HSE predicts that InPtAl5 (P4/mmm) (remark: doubtful: the k-mesh, or the interpolation on it, may be too coarse) has a DOS within ~0.2 eV of EF of 0.332 states/eV per atom.
SevenNet-0 (machine-learned potential) predicts that MgIn2SeS2Te (P1) has a G_VRH of 12.10 GPa, a Young's modulus E in the Hill approximation of 31.34 GPa, a Poisson's ratio (Hill) of 0.296, a longitudinal sound velocity vl (polycrystalline) of 3.132 km/s, a transverse elastic wave velocity in the polycrystal of 1.687 km/s and a Debye temperature derived from elastic moduli of 181.9 K.
GGA-PBEsol predicts that WMoIrCu (Pmmm) has a DOS within ~0.2 eV of EF of 0.874 states/eV per atom, an average Fermi velocity of 3.916 10⁵ m/s, a G_VRH of 110.5 GPa, a Young's modulus E in the Hill approximation of 294.1 GPa, a Poisson's ratio (Hill) of 0.331 and a longitudinal sound velocity vl (polycrystalline) of 5.266 km/s.
r2SCAN+D3(BJ) predicts that VZnBr4 (C2/m) (in the unit cell of VCdBr4) (remark: without LO-TO splitting) has a highest optical phonon frequency at Γ of 229 cm-1.
PET-OMat-S (machine-learned potential) predicts that Ag3NbSe4 (P-43m) has a lowest Γ-point phonon frequency excluding acoustic modes (imaginary reported as negative) of 43.79 cm-1, a mean phonon thermal conductivity κph at a temperature of 300 K of 1.896 W/(m·K) and a mean phonon thermal conductivity κph at 300 K, excluding phonon-isotope scattering of 1.903 W/(m·K).
RPA@PBEsol gives CoNiB2 (Amm2) (remark: doubtful: it includes the strain energy of another functional's geometry) a formation energy from the elements of -0.2 eV/atom.
r²SCAN predicts that Be5Hf (P6/mmm) has a formation energy from the elements of -0.3 eV/atom.
DSH gives KLi5H4At2 (C222) a calculated lowest direct band-gap energy E_dir of 5.286 eV.
Experimentally, unstrained V2O3 (monoclinic, antiferromagnetic insulator, C2/c) has a band gap of 0.75 eV (single crystal, optical conductivity). GGA-PBEsol predicts that corundum-type V2O3 (R-3c) (uniaxially strained by +2.4% along [0001]) has a calculated energy gap of 0.0 eV.
LDA gives SrMg5 (F-43m) (remark: without LO-TO splitting) a highest optical phonon frequency at Γ of 336 cm-1.
r²SCAN gives tetragonal SiS2 (I-42d) (uniaxially strained by -1.5% along [001]) a mean transverse normal strain of 0.786 %.
rev-vdW-DF2 predicts that Ba2SrNa (Cmm2) (on the lattice of Ba2SrCa) has a DOS within ~0.2 eV of EF of 1.097 states/eV per atom.
r²SCAN gives Ba2SrCaS4 (Cmmm) (remark: without LO-TO splitting) a highest optical phonon frequency at Γ of 267 cm-1.
GGA-PBEsol gives Sc2Cu3Ga (R-3m) a V/N of 15 Å3/atom.
r2SCAN+SOC gives Sc2HfN (Immm) a DOS within ~0.2 eV of EF of 0.739 states/eV per atom and an average Fermi velocity of 2.761 10⁵ m/s.
GGA-PBEsol gives BaPbMgO2Br2 (Cm) a bulk elastic modulus of 35 GPa.
optB88-vdW gives VGeAs (I4mm) a DOS within ~0.2 eV of EF of 0.639 states/eV per atom and an average Fermi velocity of 3.227 10⁵ m/s.
HSE gives Sr2CuO3 (Immm) (-1% biaxial strain parallel to (010)) (remark: without LO-TO splitting) a highest optical phonon frequency at Γ of 504 cm-1.
HSE predicts that rhombohedral LaFeO3 (under an applied pressure of 7.5 GPa) (remark: doubtful) has a calculated energy gap of 1.6 eV.
HSE predicts that MgAu2Al (P4/mmm) (remark: doubtful: it includes the strain energy of another functional's geometry) has a formation energy from the elements of -0.5 eV/atom.
SevenNet-0 (machine-learned potential) predicts that Ta2AgAl5 (P4/mmm) has a lowest Γ-point phonon frequency excluding acoustic modes (imaginary reported as negative) of 45.07 cm-1.
GGA-PBEsol predicts that K2AgIrCl6 (P-3m1) has a lowest Γ-point phonon frequency excluding acoustic modes (imaginary reported as negative) of -29.22 cm-1.
r²SCAN gives Sc4AlN5 (Immm) (remark: doubtful) an electron band mass of 0.29 m_e.
MACE-MPA-0 (machine-learned potential) predicts that In2Ga3P3Te2Se (Pmm2) has a transverse elastic wave velocity in the polycrystal of 2.020 km/s and a Debye temperature derived from elastic moduli of 225.6 K.
GGA-PBEsol predicts that Al5AsSb4 (Imm2) has a longitudinal sound velocity vl (polycrystalline) of 4.836 km/s, a transverse elastic wave velocity in the polycrystal of 2.712 km/s and a Debye temperature derived from elastic moduli of 296.6 K.
r²SCAN predicts that Ta2Si (P-3m1) (-3% (10-10) biaxial strain, out-of-plane dimension fixed) has a lowest Γ-point phonon frequency excluding acoustic modes (imaginary reported as negative) of 131.1 cm-1.
rVV10 gives TiSnS2Se2 (P-3m1) a formation energy from the elements of -0.8 eV/atom.
HSE predicts that FeRhSi2 (P4/mmm) (remark: without LO-TO splitting) has a highest optical phonon frequency at Γ of 300 cm-1.
HSE gives AsGa3N4 (R3m) (in the unit cell of InGa3N4) a calculated lowest direct band-gap energy E_dir of 0.947 eV.
HSE predicts that Mo2Ru3Cu2Rh (Amm2) has a V/N of 13 Å3/atom.
MACE-MPA-0 (machine-learned potential) gives LaLuTa2O8 (C2) a G_VRH of 60.57 GPa, a Young's modulus E in the Hill approximation of 159.3 GPa, a Poisson's ratio (Hill) of 0.315, a longitudinal sound velocity vl (polycrystalline) of 5.118 km/s, a transverse elastic wave velocity in the polycrystal of 2.660 km/s and a Debye temperature derived from elastic moduli of 377.0 K.
GGA-PBEsol predicts that Mo3AsP2 (R32) has a bulk elastic modulus of 225 GPa.